At the DFT-LDA level, MoCo$_{4}$Al$_{5}$ [P4/mmm, #123] (-3% biaxial strain in the (100) plane) shows a computed VBM–CBM gap of 0.0 eV.
At the DFT-LDA level, Ge4SSe2Te [P2/m] (at 1.5 GPa) shows a computed VBM–CBM gap of 0.0 eV.
According to HSE06 hybrid DFT, ScInCS [P2/m, #10] (+1.5% uniaxial strain along [001], other dimensions held) has a computed VBM–CBM gap of 0.0 eV.
According to HSE06 hybrid DFT, chalcopyrite AgAlSe2 [I-42d] (+0.5% biaxial strain in the (001) plane) has a computed VBM–CBM gap of 2.3 eV. In experiments on unstrained AgAlSe2 (chalcopyrite, I-42d), the band gap is 2.55 eV.
According to TASK, Ca$_{3}$SiO [Pm$\bar{3}$m, #221] has a computed VBM–CBM gap of 0.7 eV. Measurements on Ca3SiO (Pnma) find a band gap of 0.87 eV (powder, diffuse reflectance).
At the BEEF-vdW level, MoSTe [P3m1, #156] shows a computed VBM–CBM gap of 0.0 eV.
At the DD-r²SCANH level, LiBSe$_{2}$ [I$\bar{4}$2d, #122] shows a computed VBM–CBM gap of 3.3 eV.
At the optB88-vdW level, cyclododecasulfur (S) (at 3 GPa) shows a computed VBM–CBM gap of 1.6 eV. In the lab, S (native sulfur, Fddd) at ambient pressure shows a band gap of 2.6 eV (approximate).